r2SCAN+rVV10 run on TlSO2Br in Pmmn, #59 finished: magnetization M = 0.00 μB/atom
r2SCAN+rVV10 run on Ge3As4Te2 in P-3m1, #164 finished: formation energy = 0.08 eV/atom
PBE run on RhTeBr in P3m1, #156 finished: volume per atom = 29.5 Å³ per atom
r2SCAN+U run on RbCoO2 in P21/c, #14 finished: volume per atom = 17.6 Å³ per atom
r2SCAN+U run on MgMnFeCl6 in Pnn2 finished: volumetric mass density = 2.94 g cm⁻³, formation energy with respect to competing phases = 25 meV per atom
vdW-DF3-opt2 run on GeSbAsTe in Pm finished: volumetric mass density = 6.22 g cm⁻³, formation energy with respect to competing phases = 40 meV per atom, DOS(EF) = 0.02 per eV per atom
PBEsol+DMFT at 600 K with a fixed double counting, paramagnetic run on NiNb3S6 in P6322, #182, double counting: fixed, kelvin: 600 finished: DMFT spectral gap in the paramagnetic state = 0.0 eV, DMFT mass renormalization = 1.6, linear specific-heat coefficient γ (DMFT, per f.u.) = 42.3 mJ/(mol K²), largest long-lived local moment along one axis in paramagnetic DMFT = 0.6 Bohr magnetons, maximum DMFT instantaneous local moment √⟨m_z²⟩ = 1.68 Bohr magnetons; vs measured: NiNb3S6 (P6322): band gap 0 eV (metallic, no gap)
r2SCAN+U run on Li4Fe5MoO10 in C2 finished: largest atom-resolved magnetic moment = 3.99 Bohr magnetons, saturation magnetic polarisation Js = 0.73 T, energy of the lowest non-ferromagnetic order relative to the ferromagnetic state = -67 meV per magnetic atom
r2SCAN run on TiSCl in I-4m2 finished: largest atom-resolved magnetic moment = 0.72 Bohr magnetons, saturation magnetic polarisation Js = 0.00 T, energy of the lowest non-ferromagnetic order relative to the ferromagnetic state = -8.7 meV per magnetic atom
r2SCAN+U run on LiAgFeF6 in C2, #5 finished: magnetization M = 0.00 μB/atom
r2SCAN+rVV10 run on stephanite (Ag5SbS4) finished: volumetric mass density = 6.38 g cm⁻³, formation energy with respect to competing phases = 6 meV per atom, crystal binding energy relative to isolated atoms = 3.27 eV/atom; vs measured: density 6.271 g/cm³ (stephanite, natural mineral, specific gravity)
r2SCAN run on LaPt2 in I41/amd finished: volume per atom = 23.2 Å³ per atom; vs measured: LaPt2 (Fd-3m): volume 19.43 Å³/atom (diffraction)
r2SCAN+rVV10 run on RbPdAuS2 in Fddd, #70, without spin polarization finished: volume per atom = 24.6 Å³ per atom
r2SCAN run on GdPtSi in Pnma, #62 finished: magnetization M = 0.00 μB/atom
r2SCAN+rVV10 run on CsAgCl3 in I4/mcm, #140 finished: magnetization M = 0.00 μB/atom
r2SCAN run on manganese(III) oxide (Mn2O3) in C2/c, #15 finished: volume per atom = 10.2 Å³ per atom; vs measured: Mn2O3 (Ia-3): volume 10.45 Å³/atom (diffraction)
HSE06+D3 run on Ag2HgSiSe4 in I-42m, #121 finished: formation energy = -0.31 eV/atom
r2SCAN run on Ca6MgCd2 in Immm, #71 finished: formation energy = -0.18 eV/atom
r2SCAN run on Zr4NiIr in I422, #97 finished: shear modulus = 25 GPa, modulus of elasticity in tension = 71 GPa
r2SCAN run on palladium phosphide sulfide (PdPS) in Pbcn, #60 finished: ε∞ (r2SCAN) = 12.15
r2SCAN+rVV10 run on KPt2Se3 in R-3m, #166 finished: volume per atom = 24.9 Å³ per atom
PBEsol's harmonic phonons run on bismuth telluroiodide (BiTeI) in P3m1, #156 finished: ΔEg(ZPR) at fixed lattice constants = -24 meV, ΔEg(300 K) at fixed lattice parameters = -77 meV
r2SCAN+rVV10 run on RbAuBr3 in C2/m finished: volume per atom = 32.4 Å³ per atom; vs measured: volume 33.93 Å³/atom (diffraction)
r2SCAN run on LiBa2CuF6 in Fm-3m, #225 finished: compression modulus = 78 GPa
r2SCAN run on tetragonal potassium chromium trifluoride finished: largest atom-resolved magnetic moment = 3.08 Bohr magnetons, saturation magnetic polarisation Js = 0.00 T, energy of the lowest non-ferromagnetic order relative to the ferromagnetic state = -6 meV per magnetic atom; vs measured: KCrF3 (C2/m): ordered moment 3.34 μB (for Cr, at 10 K, by neutron diffraction, on a polycrystal)
r2SCAN run on LiNiPd2 in Fm-3m, #225 finished: volume per atom = 13.1 Å³ per atom
r2SCAN+rVV10 run on CuZn(OH)4 in Pm, #6 finished: volumetric mass density = 3.91 g cm⁻³, formation energy with respect to competing phases = 46 meV per atom, crystal binding energy relative to isolated atoms = 3.74 eV/atom
r2SCAN+rVV10 run on LiBa2GaS4 in P21/m, #11 finished: formation energy = -1.85 eV/atom
HSE06 run on Cs2SiF6 in P-3m1 finished: volume per atom = 18.5 Å³ per atom; vs measured: Cs2SiF6 (Fm-3m): volume 19.52 Å³/atom (diffraction)
r2SCAN+U run on Cs2FeVF6 in C2, #5 finished: formation energy = -2.87 eV/atom
r2SCAN run on CaLaFeO4 in I4mm, #107 finished: magnetization M = 0.00 μB/atom
r2SCAN run on Rb3K7S5 in C2, metal: K, role: anode, start: crystal finished: specific capacity for potassium down to 0.05 V = 116 mAh/g, ΔV/V0 after K uptake to a lower cutoff of 0.05 V = 48 %